Computed values

formula	space group	case	method	remark	result	experimental value
Au<sub>6</sub>CsFrSe<sub>4</sub>	No. 12	biaxially strained by +0.8% in the (010) plane	HSE06	-	average volume per atom 35.1 Å³ per atom	-
ordered Mg<sub>0.25</sub>Zn<sub>0.75</sub>S<sub>0.25</sub>Se<sub>0.75</sub>	No. 156	-	LDA	-	enthalpy of formation -0.82 eV atom⁻¹	-
Co2PtNi3	P3m1	-3.6% biaxial strain in the (0001) plane, other dimensions held	MACE-MPA-0 (machine-learned potential)	-	strain energy 58.21 meV atom⁻¹; average in-plane stress (σ<sub>xx</sub> + σ<sub>yy</sub>)/2 (tensile > 0) -24.07 GPa	-
ordered Ga<sub>0.8</sub>Al<sub>0.2</sub>P	No. 119	1.5 GPa	r2SCAN	-	calculated direct band gap 1.828 eV	-
AgCu₂AsSe₄	I-42m, no. 121	-	PBEsol	-	enthalpy of formation -0.09 eV atom⁻¹	-
Ru<sub>4</sub>W	No. 87	-	OFR2	-	average volume per atom 13.9 Å³ per atom	-
Al<sub>5</sub>As<sub>4</sub>InP<sub>2</sub>	No. 156	-	r2SCAN	-	G<sub>H</sub> 42.81 GPa; Young's modulus E in the Hill approximation 108.3 GPa; second-order elastic constant C<sub>11</sub> 139.5 GPa; second-order elastic constant C<sub>12</sub> 52.44 GPa; second-order elastic constant C<sub>13</sub> 36.57 GPa	-
FeLa<sub>2</sub>MgO<sub>6</sub>	No. 12	2 GPa	r2SCAN	-	average volume per atom 11.4 Å³ per atom	-
Al<sub>3</sub>CuPt<sub>4</sub>	No. 10	-	HSE06	-	bulk modulus B<sub>0</sub> 200 GPa	-
Mn<sub>4</sub>SiV<sub>3</sub>	No. 166	under uniaxial strain of +2% in the [1-100] direction, other dimensions fixed	PBEsol	-	net magnetic moment μ 0.12 μB/atom	-
HfMgSb<sub>2</sub>Ti<sub>2</sub>	No. 107	fixed HfMgTi<sub>2</sub>Bi<sub>2</sub> cell	mTASK	doubtful: the average over energy may be far from the value at the Fermi level itself, and can even change the other way	density of states within about 0.2 eV of the Fermi energy 0.661 states/eV per atom	-
Ti3MoAl2	P-3m1	-	MS-B86bl	-	average volume per atom 16.1 Å³ per atom	-
Ti2Nb3Co5	P4/mmm	on the lattice of Ti2Nb3Ru5	r2SCAN+rVV10	-	density of states within about 0.2 eV of the Fermi energy 0.611 states/eV per atom; spin polarization near the Fermi level 62.98 %; highest spin moment of any atom 1.747 Bohr magnetons	-
CdCu<sub>4</sub>O<sub>6</sub>Pb	No. 25	-	PBEsol	-	average volume per atom 12.7 Å³ per atom	-
CaF<sub>6</sub>HgRb<sub>2</sub>	No. 225	-	PBEsol	-	average volume per atom 18.1 Å³ per atom	-
Fe<sub>5</sub>GaGe<sub>2</sub>	No. 139	-	LDA	-	net magnetic moment μ 0.36 μB/atom	-
elemental fluorine (F)	No. 69	-	rev-vdW-DF2	-	electron effective mass m* 1.58 m0	-
C<sub>2</sub>CrMo<sub>3</sub>N<sub>2</sub>	No. 187	-	optB86b-vdW	-	average volume per atom 9.7 Å³ per atom	-
C<sub>54</sub>H<sub>58</sub>Si<sub>2</sub>	No. 2	-	rVV10	doubtful	directionally averaged hole effective mass (harmonic mean) 1.626 m0	-
carbon dioxide (CO<sub>2</sub>)	No. 136	2 GPa	vdW-DF3-opt1	without LO-TO splitting	highest phonon wavenumber at q = 0 (without LO–TO splitting) 2328 cm⁻¹	CO2 (alpha-CO2 (cubic), Pa-3): highest zone-centre phonon = 2344 cm⁻¹ (film, 65 K, infrared transmission spectroscopy)
Pb<sub>4</sub>Se<sub>2</sub>SnTe<sub>3</sub>	No. 160	4 GPa	PBEsol	-	average volume per atom 28.8 Å³ per atom	-
NbZrAl4	F-43m	-	r2SCAN	-	average volume per atom 16.6 Å³ per atom	-
Ag<sub>2</sub>CdO<sub>4</sub>Si	No. 82	-	HSE06	-	calculated VBM–CBM gap 1.23 eV	-
Cu<sub>4</sub>InLa	No. 65	-	PBEsol	-	reflectance (589 nm) 57.31 %; n(589 nm) 1.783; 589 nm extinction coefficient 2.994; n(193 nm) 0.946; 193 nm extinction coefficient 1.848	-
AlMn<sub>2</sub>Pt	No. 123	-	r2SCAN	not the ground state	density of states within about 0.2 eV of the Fermi energy 0.329 states/eV per atom; mean Fermi speed 5.229 10⁵ m/s; spin polarization near the Fermi level -38.60 %; G<sub>H</sub> 74.77 GPa; Young's modulus E in the Hill approximation 192.0 GPa; second-order elastic constant C<sub>11</sub> 198.6 GPa	-
Ga2AlN2Sb	P63mc	-	r2SCAN+rVV10	-	unit-cell parameter a 3.149 angstrom; c 22.74 angstrom; mass density 5.377 g/cm^3; mean nearest-neighbour distance 2.047 angstrom	-
Cd<sub>3</sub>Pt<sub>3</sub>Sc<sub>2</sub>Zr	No. 38	-	HSE06	-	enthalpy of formation -0.82 eV atom⁻¹	-
tetragonal strontium titanium trioxide	No. 140	3 GPa	r2SCAN	-	electron effective mass m* 0.62 m0	SrTiO3 (I4/mcm) at ambient pressure: electron mass = 1.5 m_e (single crystal, quantum oscillations)
HfN<sub>2</sub>Pb	No. 129	-	HSE06	-	electron effective mass m* 0.23 m0	-
Ta<sub>3</sub>Ti<sub>2</sub>W<sub>3</sub>	No. 71	-0.8% axial strain in the [001] direction	vdW-DF-cx	-	calculated VBM–CBM gap 0.00 eV	-
CdPb<sub>3</sub>Se<sub>4</sub>	No. 121	-	optB88-vdW	-	second-order elastic constant C<sub>11</sub> 38.31 GPa; second-order elastic constant C<sub>12</sub> 35.07 GPa; second-order elastic constant C<sub>13</sub> 35.81 GPa; second-order elastic constant C<sub>33</sub> 39.57 GPa; second-order elastic constant C<sub>44</sub> -7.07 GPa	-
C<sub>3</sub>Cr<sub>5</sub>Ga<sub>2</sub>	No. 166	-	r2SCAN	-	mass density 6.892 g/cm^3; mean nearest-neighbour distance 2.090 angstrom; unit-cell parameter a 2.870 angstrom; c 44.13 angstrom; mean first-shell distance ⟨R⟩ for the Cr site 1.982 angstrom	-